* K2Mg2AsBi [P4mm], Cu substituting for Mg, 1 in 8: HSE06 calculated widest gap near the Fermi level 0.803 eV, calculated gap between filled and empty levels 0.000 eV
* Rb2MnSe2 [Ibam], Fe substituting for Mn, 1 in 6: HSE03 (remark: not the ground state) calculated widest gap near the Fermi level 2.401 eV, calculated gap between filled and empty levels 2.401 eV, net spin moment of the cell 29 μB, largest spin moment on one atom 4.462 μB
* CuIrS2 [P21/m, no. 11], neutral S monovacancy (V_S) (site 2 of 2), 32-atom cell: r2SCAN calculated widest gap near the Fermi level 1.134 eV, calculated gap between filled and empty levels 1.134 eV
* TiSiC2 [P-4m2]: CAM-B3LYP calculated widest gap near the Fermi level 3.981 eV, calculated gap between filled and empty levels 3.981 eV
* Na2ZnGe2Se6 [Fmmm, no. 69], Li at the Zn position (Li_Zn), 1 in 4: r2SCAN calculated widest gap near the Fermi level 1.718 eV, calculated gap between filled and empty levels 0.000 eV; vs measured: undoped Na2ZnGe2Se6 (tetragonal): band gap 2.36 eV
* LiAgAl2Se4 [I-4, no. 82], Zn at the Ag position (Zn_Ag), 1 in 4: rev-vdW-DF2 calculated widest gap near the Fermi level 1.558 eV, calculated gap between filled and empty levels 0.000 eV
* Sc2InN3 [Pmmm, no. 47]: HSE06 calculated widest gap near the Fermi level 1.756 eV, calculated gap between filled and empty levels 1.756 eV
* Ag2Al2S3Se [C2], Cd substituting for Ag, 1 in 8: TM calculated widest gap near the Fermi level 1.615 eV, calculated gap between filled and empty levels 0.000 eV
* MnRh2S4 [I41/amd], Cu substituting for Mn, 1 in 4: r2SCAN calculated widest gap near the Fermi level 0.603 eV, calculated gap between filled and empty levels 0.000 eV
* CuGaO2 [Pna21], Cd substituting for Cu, 1 in 8: HSE06 calculated widest gap near the Fermi level 0.413 eV, calculated gap between filled and empty levels 0.000 eV; vs measured: undoped CuGaO2 (Pna21): band gap 1.47 eV (powder, diffuse reflectance absorption edge)
* orthorhombic MgGeN2 [Pna21], Mn substituting for Ge, 1 in 8: PBEsol (remark: doubtful) calculated widest gap near the Fermi level 0.691 eV; vs measured: MgGeN2 (Pna21): band gap 4.28 eV (film, optical transmittance)
* wolframite-type scandium tantalate, Pb at the Sc position (Pb_Sc), 1 in 4: r2SCAN calculated widest gap near the Fermi level 2.343 eV, calculated gap between filled and empty levels 0.000 eV